[DFT-r2SCAN] Al9ZnSc2 (P4/mmm): atomic volume = 17 Å^3/atom
[DFT-r2SCAN] Ag5Mg5Ca2 (Pmmm): atomic volume = 22 Å^3/atom
[DFT-r2SCAN] SrPtP (Pmc21): atomic volume = 22 Å^3/atom
[r²SCAN+rVV10] Sn5SrSe6 (C2/m): atomic volume = 28 Å^3/atom
[DFT-r2SCAN] CuY3Se2 (C2/m): atomic volume = 24 Å^3/atom
[DFT-r2SCAN] RhSrBa3O6 (R-3c): atomic volume = 17 Å^3/atom
[r²SCAN+rVV10] RbAgCu2Cl4 (I222): atomic volume = 25 Å^3/atom
[DFT-r2SCAN] GaZrCo2 (P6_3/mmc): atomic volume = 15 Å^3/atom
[DFT-r2SCAN] RhSc2Si3 (P6_3/mmc): atomic volume = 17 Å^3/atom
[r²SCAN+rVV10] RbSnAs (P63mc): atomic volume = 33 Å^3/atom
[r²SCAN+rVV10] C6H4N3Cl (P-1): atomic volume = 10 Å^3/atom; vs measured: volume = 10.63 Å³/atom (100 K, diffraction)
[DFT-r2SCAN] AgLiS (Fddd): atomic volume = 19 Å^3/atom
[DFT-r2SCAN] V3BiSr3O12 (C2/m): atomic volume = 14 Å^3/atom
[DFT-r2SCAN] InMg23Ba6 (Fm-3m): atomic volume = 30 Å^3/atom
[DFT-r2SCAN] AgCa2Ge3 (Fmmm): atomic volume = 23 Å^3/atom
[DFT-r2SCAN] AgK2F3 (Immm): atomic volume = 17 Å^3/atom
[r²SCAN+rVV10] Y4GeBi2 (I-42d): atomic volume = 28 Å^3/atom
[r²SCAN+U] NiPbSi2O6 (C2/c): atomic volume = 12 Å^3/atom
[r²SCAN+rVV10] DyTlSe2 (R-3m): atomic volume = 28 Å^3/atom
[DFT-r2SCAN] SnGa2ZnBa (Imm2): atomic volume = 24 Å^3/atom
[r²SCAN+rVV10] BiZnBa2As (P2_1/m): atomic volume = 36 Å^3/atom
[DFT-r2SCAN] Au5Ag4Mg (P4/mmm): atomic volume = 18 Å^3/atom
[r²SCAN+U] Mn2CaO4 (P-1): atomic volume = 12 Å^3/atom; vs measured: Mn2CaO4 (Pbcm): volume = 10.89 Å³/atom (293 K, diffraction)
[DFT-r2SCAN] Cr3InTe3 (P6_3/m): atomic volume = 26 Å^3/atom